Calculated properties

Crystal; Space group; Case; Method; Remark; Result; measured
monoclinic Ga₂O₃; -; -4.5% isotropic strain within the (001) plane; HSEsol; -; calculated minimum direct band gap 4.408 eV; unstrained Ga2O3 (β, monoclinic, C2/m): smallest direct gap = 4.76 eV
LuCuSe2; R-3m; -; r2SCAN meta-GGA; -; calculated minimum direct band gap 2.506 eV; -
ordered Al₀.₂₅In₀.₂₅Ga₀.₅As₀.₇₅Sb₀.₂₅; Amm2, No. 38; +1.5% isotropic strain within the (001) plane; HSE06 hybrid DFT; -; "calculated minimum direct band gap 0.329 eV; strain energy per atom 3.669 meV/atom; half-trace of the in-plane stress tensor (compression negative) 1.495 GPa"; -
As₅P₃; P3m1, No. 156; -; HISS+SOC; doubtful; calculated minimum direct band gap 1.266 eV; -
SrBa3S4; R-3m; -; HSE06 hybrid DFT; -; calculated minimum direct band gap 3.385 eV; -
Rb₅AuI₄; I4/mmm, No. 139; +1.5% biaxial strain in (001), no Poisson relaxation; HSE06 hybrid DFT; -; calculated minimum direct band gap 3.532 eV; -
KSrSb; P4/nmm, No. 129; in the KCaSb lattice; WC; -; calculated minimum direct band gap 1.345 eV; -
Cs₂Cd₂SnTe₄; C2/m, No. 12; -2% uniaxial deformation along [100]; HSE06 hybrid DFT; -; calculated minimum direct band gap 2.018 eV; -
ordered MgGe₀.₅Si₀.₅P₂; I4̄, No. 82; -; GW (G0W0@HSE06); -; calculated minimum direct band gap 2.408 eV; -
ScAsO₄; Cmmm, No. 65; -; GW (G0W0@r2SCAN); -; calculated minimum direct band gap 3.042 eV; -
ordered GaSe₀.₅S₀.₅; R3m, No. 160; -; HSE06+D3(BJ); -; calculated minimum direct band gap 2.245 eV; -
LiNi₂IO₆; R3, No. 146; -; CAM-B3LYP; -; "calculated minimum direct band gap 7.005 eV; shear modulus (VRH average) 60.42 GPa; Hill-averaged Young's modulus 153.1 GPa; C11 242.5 GPa; C12 93.05 GPa; C13 42.25 GPa"; -
In2HfBr2I4; C2/m; -; AM05; -; calculated minimum direct band gap 2.083 eV; -
ordered Mg₀.₅Zn₀.₅GeP₂; I4̄, No. 82; -; r2SCAN+SOC; -; calculated minimum direct band gap 1.679 eV; -
KTaO₃; Cmmm, No. 65; -; HSE06 hybrid DFT; -; calculated minimum direct band gap 4.258 eV; KTaO3 (Pm-3m): smallest direct gap = 4.35 eV (single crystal, spectroscopic ellipsometry)
HfS₃; P2₁/m, No. 11; -1.5% uniaxial deformation along [010]; MN15-L; -; calculated minimum direct band gap 1.573 eV; HfS3 (monoclinic ZrSe3-type, P21/m): smallest direct gap = 2.3 eV (nanostructure, UV-vis-NIR absorption)